Q: What does hybrid DFT (HSE06) give for orthorhombic Zn2GaPN4 in Pmn2_1?
A: The calculated energy band gap is 3.64 eV.

Q: What does DD-r²SCANH with spin-orbit coupling give for orthorhombic zinc germanium dinitride?
A: The calculated energy band gap is 3.68 eV.
In the lab, it shows a band gap of 3.4 eV (vapor-liquid-solid grown, photoluminescence).

Q: What does hybrid DFT (HSE06) give for TiS3 in P21/m?
A: The calculated energy band gap is 1.08 eV.
In experiments on it, the optical gap is 1.07 eV (at an unstated temperature, from the photocurrent's spectrum, on interconnected ribbons).

Q: What does hybrid DFT (HSE06) give for BeSe in P63/mmc?
A: The calculated energy band gap is 1.07 eV.
In the lab, BeSe (F-43m) shows a band gap of 4.2 eV.

Task: estimate the hybrid DFT (HSE06) result for monoclinic YCo3O6 in C2/m.
Answer: calculated energy band gap 4.17 eV

Task: estimate the hybrid DFT (HSE06) result for alpha-PbO2-type tin(IV) oxide.
Answer: calculated energy band gap 3.13 eV
In the lab, SnO2 (Pbcn) shows a band gap of 3.74 eV (film, optical transmission).

Task: estimate the hybrid DFT (HSE06) result for triclinic vanadium(V) sulfide in P1.
Answer: calculated energy band gap 0.06 eV

Task: estimate the hybrid DFT (HSE06) result for GeSiAs2 in P3m1.
Answer: calculated energy band gap 0.69 eV

Q: What does hybrid DFT (HSE06) give for rhombohedral HgTaHS2 in R3m?
A: The calculated energy band gap is 0.73 eV.

Q: What does hybrid DFT (HSE06) give for Na2PdH4 in I4/mmm?
A: The calculated energy band gap is 3.45 eV.

Q: What does PBE0 give for tetragonal CsErO2 in I-42d (remark: 4f levels left out)?
A: The calculated energy band gap is 5.25 eV.

Task: estimate the DFT (r2SCAN) result for orthorhombic Ti3N2 in Pnma.
Answer: calculated energy band gap 0.00 eV

Task: estimate the r²SCANh result for FeMoO3 in R-3.
Answer: calculated energy band gap 1.30 eV

Task: estimate the hybrid DFT (HSE06) result for cubic Sr6Sn2NH in Fm-3m.
Answer: calculated energy band gap 0.54 eV

Q: What does PBE0 give for hexagonal lutetium orthoborate in P-62c?
A: The calculated energy band gap is 6.53 eV.

Task: estimate the DFT (r2SCAN) result for monoclinic NiPd3O8 in C2/m.
Answer: calculated energy band gap 0.09 eV

Task: estimate the DFT (r2SCAN) result for PtTe5 in P21/m.
Answer: calculated energy band gap 0.00 eV

Task: estimate the vdW-DF3-opt2 result for hexagonal GaGeAsS in P-6m2.
Answer: calculated energy band gap 0.48 eV

Q: What does r²SCAN+U+rVV10 give for CuSeCl5 in C2?
A: The calculated energy band gap is 0.78 eV.

Task: estimate the hybrid DFT (HSE06) result for MgMo3Te4I4 in R3m.
Answer: calculated energy band gap 0.88 eV

Task: estimate the HSE06+D3 result for rhombohedral SnGe2N4 in R-3m.
Answer: calculated energy band gap 3.06 eV

Task: estimate the hybrid DFT (HSE06) result for half-Heusler HfPtGe.
Answer: calculated energy band gap 1.51 eV

Task: estimate the r²SCANh result for tetragonal Zn2SnS4 in I-4.
Answer: calculated energy band gap 2.61 eV

Q: What does DFT (r2SCAN) give for orthorhombic MgSi2B2O8 in Pnma?
A: The calculated energy band gap is 6.43 eV.

Q: What does HSE06+D3 give for orthorhombic Ca2CdSb2 in Pnma?
A: The calculated energy band gap is 0.57 eV.

Task: estimate the hybrid DFT (HSE06) result for monoclinic CuB3SeS3 in C2/m.
Answer: calculated energy band gap 2.33 eV

Q: What does hybrid DFT (HSE06) give for tetragonal ZnTaNbO6 in P4_2nm?
A: The calculated energy band gap is 4.03 eV.

Q: What does hybrid DFT (HSE06) give for rhombohedral ordered CoSb2.25As0.75 in R3?
A: The calculated energy band gap is 0.68 eV.

Q: What does DFT (r2SCAN) give for CaIn2O4 in Fd-3m?
A: The calculated energy band gap is 2.64 eV.
In experiments on CaIn2O4 (Pnma), the band gap is 3.2 eV (powder, approximate, RuO2-loaded photocatalyst).

Task: estimate the hybrid DFT (HSE06) result for orthorhombic RuONCl3 in Cmcm.
Answer: calculated energy band gap 3.13 eV

Q: What does hybrid DFT (HSE06) give for triclinic KAlSn5 in P1?
A: The calculated energy band gap is 0.85 eV.

Task: estimate the hybrid DFT (HSE06) result for trigonal Ba4Y3AgAl4O15 in P3m1.
Answer: calculated energy band gap 4.54 eV